1. NaNbS2 (sodium niobium sulfide) in P63/mmc, no. 194, +1.5% biaxial strain in the (11-20) plane: DFT (PBEsol) unit-cell parameter a 3.407 Å, cell length c 14.40 Å, mass per unit volume 4.179 g/cm³, mean nearest-neighbour distance 2.575 Å, shortest Nb–X distance (X in the first shell) 2.488 Å, first-shell Nb bond distance (max.) 2.504 Å [experiment: unstrained NaNbS2 (P63/mmc): a = 3.336, c = 14.52 Å]
2. ordered Ge0.375Si0.625 in Cmm2, no. 35, at 2 GPa: GW (G₀W₀@PBE) theoretical lowest direct bandgap 0.781 eV
3. HfSnO4 (hafnium tin oxide) in P4/mmm, no. 123: PET-OMat-S (machine-learned potential) volume 11.1 Å³ per atom
4. ScIn2GaN4 in P3m1, +1.2% biaxial strain in the (0001) plane: GLLB-SC me* 0.17 m_e
5. Si3GeN4SeO in P1, no. 1: r2SCAN meta-GGA (remark: doubtful) mh* (harmonic average over directions) 1.934 m_e
6. MoW3S2Se6, sheet, +2% biaxial strain in its plane: DFT (PBEsol) mean nearest-neighbour distance 2.471 Å, thickness excluding van der Waals radii 3.348 Å, shortest S–X distance (X in the first shell) 2.410 Å, first-shell S bond distance (max.) 2.419 Å
7. VCuO4 (vanadium copper oxide) in Imma, no. 74, +1% uniaxial strain along [001]: DFT-LDA (remark: doubtful: the gap is so narrow that the bands may be crossed or inverted) theoretical energy band gap 0.12 eV
8. PbGe5C2 in P3m1, no. 156, at 0.5 GPa: GFN1-xTB (tight binding) volume 18.9 Å³ per atom
9. SrC2N2S2 in C2/c, no. 15, -2% biaxial strain in the (001) plane: DFT (PBEsol) (remark: doubtful) me* 1.41 m_e
10. BaPd2PSb in P4mm, -2% biaxial strain in the (001) plane: MACE-MPA-0 (machine-learned potential) strain-induced change in total energy 3.160 meV atom⁻¹, average in-plane normal stress (+ tensile, − compressive) -1.132 GPa
11. platinum monogermanide in P-3m1, no. 164: PET-MAD-S 1.6 (machine-learned potential) volume 20.2 Å³ per atom [experiment: PtGe (Pnma): volume 16.14 Å³/atom (diffraction)]
12. ordered SnSe0.75S0.25Te, two-dimensional (2D) nanosheet, +2% biaxial strain in its plane: DFT (PBE) (remark: doubtful: the gap is so narrow that the bands may be crossed or inverted) theoretical lowest direct bandgap 0.024 eV